Experimentally, FePt (P4/mmm) has a net moment of 1.7 μB/atom.
Task: estimate the LDA (VWN) result for L10 iron platinum (P4/mmm, No. 123).
Answer: magnetization M 1.57 μ_B/atom

Task: estimate the DFT-r2SCAN result for rhombohedral Li3Ga2 (R-3m, No. 166) (using the Li3Al2 cell parameters).
Answer: average DOS within approximately ±0.2 eV of the Fermi level 0.187 states/eV per atom

Experimentally, SiO2 (Fd-3m) has a volume of 15.04 Å³/atom (diffraction).
Task: estimate the MACE-MPA-0+D3(BJ) (machine-learned potential) result for cubic SiO2 (silicon(IV) oxide) (Fd-3m, No. 227).
Answer: average volume per atom 17.2 A^3/atom

Q: What does MACE-MPA-0 (machine-learned potential) give for orthorhombic LuY2N3 (Immm, No. 71)?
A: The arithmetic mean of the Voigt and Reuss shear moduli is 123.3 GPa, the E_Hill is 293.8 GPa, the Hill-averaged Poisson ratio is 0.191, the longitudinal acoustic velocity (polycrystalline average) is 6.520 km s⁻¹, the v_t (polycrystal) is 4.029 km s⁻¹ and the θ_D^el is 544.1 K.

Task: estimate the MACE-MPA-0 (machine-learned potential) result for FeMn2Ni3 (P4mm) (remark: without LO-TO splitting).
Answer: highest Γ-point phonon frequency 228 cm⁻¹

Task: estimate the DFT-PBEsol result for GaAlN2 (P3m1) (+2% biaxial strain in the (0001) plane, other dimensions held).
Answer: hole conductivity effective mass (directional harmonic mean) 0.899 m0, total energy per atom referenced to zero strain 12.67 meV per atom and mean in-plane normal stress in the tension-positive convention 9.079 GPa

Q: What does DFT-PBE give for cubic PbTiS3 (Pm-3m, No. 221)?
A: The average volume per atom is 21.8 A^3/atom.

Q: What does rev-vdW-DF2 give for trigonal ReMo3S5Te3 (P3m1, No. 156)?
A: The ρ is 7.025 g/cm3, the mean NN distance is 2.525 Å, the lattice constant a is 3.268 Å, the cell parameter along the c axis is 26.00 Å and the average distance from the Re site to its 6 nearest neighbors is 2.721 Å.

Q: What does PBE+U give for monoclinic Cs2Fe2Ta4O13 (C2/m, No. 12)?
A: The formation energy is -2.86 eV/atom.

Q: What does AM05 give for C15 ZrV2 (Fd-3m, No. 227) ((001) biaxial strain, ε_∥ = +2.4%, ε_⊥ = 0)?
A: The average DOS within approximately ±0.2 eV of the Fermi level is 2.217 states/eV per atom, the total energy per atom referenced to zero strain is 17.99 meV per atom and the mean in-plane normal stress in the tension-positive convention is 6.642 GPa.

Q: What does DFT (LDA) give for hexagonal Ni6PSn2 (P-62m, No. 189)?
A: The average volume per atom is 12.6 A^3/atom.

Task: estimate the DFT-PBEsol result for tetragonal Ba2GaTaO6 (P4/mmm, No. 123) (-1.2% (100) biaxial strain) (remark: without LO-TO splitting).
Answer: highest Γ-point phonon frequency 733 cm⁻¹

Q: What does vdW-DF-C09 give for tetragonal Ca2NbPbO6 (P4/mmm, No. 123)?
A: The average DOS within approximately ±0.2 eV of the Fermi level is 0.088 states/eV per atom.

Q: What does DFT-r2SCAN give for NaTlNiO2 (P21/c)?
A: The magnetization M is 0.00 μ_B/atom.

Task: estimate the DFT-PBE result for cubic Ca3BaS (Pm-3m, No. 221).
Answer: formation energy -0.63 eV/atom

Q: What does MACE-MPA-0 (machine-learned potential) give for tetragonal LiZnSb (lithium zinc antimonide) (P4/nmm, No. 129) (+1% (100) biaxial strain)?
A: The average volume per atom is 21.2 A^3/atom.

Task: estimate the DFT-PBEsol result for CsCl-type IrAl.
Answer: average volume per atom 13.3 A^3/atom

Task: estimate the SCAN result for monoclinic PbGe2SiO8 (P2, No. 3) (remark: doubtful).
Answer: hole conductivity effective mass (directional harmonic mean) 2.434 m0

Q: What does DFT-r2SCAN give for trigonal NbBGe2 (P3m1, No. 156)?
A: The formation energy is 0.22 eV/atom.

Task: estimate the DFT-PBEsol result for tetragonal BaSrRu2O6 (P4/mmm, No. 123) (-1.5% (100) biaxial strain) (remark: doubtful).
Answer: average DOS within approximately ±0.2 eV of the Fermi level 0.617 states/eV per atom and largest on-site spin moment 0.973 μB

Task: estimate the PBE+SOC result for hexagonal close-packed lutecium.
Answer: average DOS within approximately ±0.2 eV of the Fermi level 1.646 states/eV per atom and average band velocity magnitude at E_F 2.962 10⁵ m/s

Experimentally, TlMnF4 (phase not stated) has an ordered moment of 3.13 μB (for Mn, 1.34 K, neutron powder diffraction).
Q: What does revPBE give for cubic TlMnF4 (P-43m, No. 215)?
A: The largest on-site spin moment is 3.747 μB.

Task: estimate the MACE-MPA-0 (machine-learned potential) result for tetragonal BaCuNiP2 (I-4m2, No. 119).
Answer: stiffness matrix element C44 35.99 GPa

Task: estimate the DFT-PBEsol result for hexagonal Ta2VN3 (P-6, No. 174).
Answer: average volume per atom 10.5 A^3/atom